Computed values

At the HSE06+BSE level, monoclinic YSeO₃F in P2₁/m shows a binding energy of the first direct exciton of 1.566 eV, a photon energy of the first optically allowed exciton resonance of 4.148 eV and a refractive index at λ = 589 nm from the Bethe–Salpeter equation of 1.813.
At the HISS level, tetragonal Cu₂Rh₄Zr₅Hf in I4mm (+4.5% biaxial strain in the (110) plane) shows a computed bandgap energy of 0.00 eV.
According to HSE06, orthorhombic dibarium silicate in Fddd (on the lattice of Sr2SiO4) has a computed bandgap energy of 6.08 eV.
According to evGW0@PBEsol, rhombohedral AlIn₃Cd₂O₈ in R-3m has a computed bandgap energy of 2.55 eV.
At the SevenNet-l3i5 (machine-learned potential) level, CaRhSi5 in P4/mmm shows a min. optical phonon freq. at Γ (imag. as negative) of -162.8 1/cm.
At the r2SCAN+rVV10 level, trigonal AlGeTe₃ in P-31m (on the lattice of AlSiTe3) shows a min. optical phonon freq. at Γ (imag. as negative) of 60.16 1/cm.
At the r²SCAN level, AlN in F-43m (+3% biaxial strain in the (001) plane) shows a volume of 10.7 Å3/atom. Measurements on unstrained AlN (P63mc) find a volume of 10.43 Å³/atom (diffraction).
According to r²SCAN, orthorhombic Cd₃Mg₂Se₂Te₃ in Imm2 has an electron band mass of 0.15 m_e.
According to HSE06, tetragonal Sr₄SbTe₂Cl in I4/mmm has a lattice parameter a of 6.596 Å, a unit cell dimension c of 13.39 Å, a density ρ of 4.350 g/cc and a mean nearest-neighbor separation of 3.272 Å.
According to HSE06, tetragonal CdCs₂GeS₄ in I-4 (remark: without LO-TO splitting) has a top zone-centre optical mode of 380 1/cm.
At the optB88-vdW level, Mo2Ru2CoIrSi6 in Fmm2 shows an average DOS within approximately ±0.4 eV of the Fermi level of 0.448 states/eV per atom.
At the GFN1-xTB (tight binding) level, zinc-blende beryllium selenide in F-43m shows a volume of 17.0 Å3/atom.
According to OFR2, monoclinic ScZnAgSe₃ in Cm has a volume of 25.3 Å3/atom.
According to r²SCAN, rhombohedral InAcSe₂ in R-3m has a volume of 34.3 Å3/atom.
According to PBEsol, calcite-type cadmium(II) carbonate (at 4.5 GPa) has a Voigt–Reuss–Hill shear modulus of 37.40 GPa, a modulus of elasticity (Hill average) of 102.0 GPa, a C11 of 224.5 GPa, a C12 of 125.4 GPa and a C13 of 101.1 GPa.
According to r²SCAN, Li4SrSb2 in R-3m (+3% shear strain between [1-100] and [0001]) has a computed smallest direct gap of 1.931 eV.